DFT results

According to vdW-DF-cx, trigonal SbVS4 (space group No. 156) ((0001) biaxial strain, ε∥ = -3%, ε⊥ = 0) has a net spin moment of 0.15 μB/atom.
According to MACE-MPA-0 (machine-learned potential), Co2NiCu (space group R3m) (remark: without LO-TO splitting) has a highest Γ-point phonon frequency of 254 cm-1.
According to rigid-ion Morse (force field), orthorhombic TiSnSi2O8 (space group No. 47) has a K0 of 262 GPa.
According to DFT (PBE), trigonal Ti2HfCN2 (space group No. 156) (ε_[0001] = +3%, uniaxial) has an electronic density of states near the Fermi level (within about 0.4 eV) of 0.352 states/eV per atom, a strain energy per atom of 11.57 meV per atom and a stress along the uniaxial loading direction (positive for tension) of 11.56 GPa.
According to DFT (PBEsol), AuAgSn2In2 (space group P-6m2) has an atomic volume of 23.4 Å^3/atom.
At the rVV10 level, In3Ge2 (space group R-3m) shows an atomic volume of 25.2 Å^3/atom.
According to DFT (PBEsol), orthorhombic MnFe2 (space group No. 69) ((001) biaxial strain, ε∥ = -4.5%, ε⊥ = 0) has an average nearest-neighbor distance of 2.286 Å, a shortest bond length from Mn to its first coordination sphere of 2.286 Å and a longest center-to-vertex distance in the Mn coordination polyhedron of 2.379 Å.
At the PET-OMat-S (machine-learned potential) level, CuPt-ordered In2SbAs (under biaxial strain of +2.4% in the (0001) plane) shows a strain energy per atom of 10.63 meV per atom and a mean in-plane stress (negative in compression) of 2.025 GPa.
At the MACE-MPA-0 (machine-learned potential) level, IrRhAl (space group P3m1) shows an atomic volume of 14.1 Å^3/atom.
According to PET-OMat-S (machine-learned potential), a sheet of WMoS4 (+3% uniaxial strain in its plane, at right angles to a shortest lattice vector, other dimensions held) has a wavenumber of the lowest-lying optical phonon at the Brillouin zone centre (negative if imaginary) of 137.5 cm-1.
At the rVV10 level, PbO (space group P4/nmm) shows a crystal density of 8.916 g/cm^3, an average nearest-neighbor distance of 2.364 Å, a unit-cell edge length a of 4.081 Å, a unit-cell edge length c of 4.992 Å and a mean bond length between the Pb site and its 4 nearest neighbours of 2.364 Å. In experiments on it, the density is 9.14 g/cm³ (litharge, printed as specific gravity) and a = 3.96, c = 5 Å (red, PH4I type (B10)).
According to PBE+D3(BJ), bismoclite (bismuth oxychloride) (ε_[110] = +4.5%, uniaxial) (remark: without LO-TO splitting) has a highest Γ-point phonon frequency of 447 cm-1.
According to AM05, cubic cesium lithium chromate (CsLiCrO4) (space group No. 216) (remark: doubtful) has a mh* (harmonic average over directions) of 2.859 m_e.
According to PBE+D3, AlPS2Te2 (space group C2) (-1.5% biaxial strain in the (001) plane) has a strain energy per atom of 0.719 meV per atom and a mean in-plane stress (negative in compression) of -0.214 GPa.
At the DFT (PBEsol) level, trigonal Sr3ZrTi2O9 (space group No. 164) (remark: doubtful) shows a mh* (harmonic average over directions) of 1.185 m_e.
According to DFT (PBE), LiCuH2 (space group R-3m) (started as C2/m) has a ΔE relative to P4/mmm of -14.77 meV per atom.
According to DFT (PBE), tetragonal Cu6PtGa (space group No. 123) has an electronic density of states near the Fermi level (within about 0.2 eV) of 0.356 states/eV per atom.
According to revTPSS, Ti2Fe4SnC (space group P4/mmm) (at 12 GPa) (remark: doubtful) has an electronic density of states near the Fermi level (within about 0.2 eV) of 0.139 states/eV per atom.
At the DFT (PBEsol) level, orthorhombic LiC (space group No. 71) (under biaxial strain of +1% in the (010) plane) shows a total (electronic + ionic) dielectric constant of 6.3.
At the DFT (PBEsol) level, L12 AgAu3 (space group Pm-3m) (remark: doubtful) shows an electronic density of states near the Fermi level (within about 0.2 eV) of 0.263 states/eV per atom.
At the PET-MAD-S 1.6+D3(BJ) (machine-learned potential) level, α-silicon nitride (space group No. 159) (under biaxial strain of +0.8% in the (0001) plane) shows an atomic volume of 10.5 Å^3/atom. In the lab, unstrained Si3N4 (P31c) shows a volume of 10.49 Å³/atom (diffraction).
At the DFT (PBE) level, orthorhombic CaSrTi2O6 (space group No. 25) (under biaxial strain of -0.5% in the (001) plane) shows a longest center-to-vertex distance in the O coordination polyhedron of 1.962 Å and a strain perpendicular to the (001) plane of 1.178 %.
At the DFT (PBE) level, monoclinic PdCrO2 (space group No. 12) (ε_[010] = -3%, uniaxial) (remark: doubtful: the average over energy may be far from the value at the Fermi level itself, and can even change the other way) shows an electronic density of states near the Fermi level (within about 0.4 eV) of 0.356 states/eV per atom.
At the LAK level, hexagonal diplatinum silicide (Pt2Si) (space group No. 194) (pressure: 12 GPa) shows an electronic density of states near the Fermi level (within about 0.2 eV) of 0.370 states/eV per atom.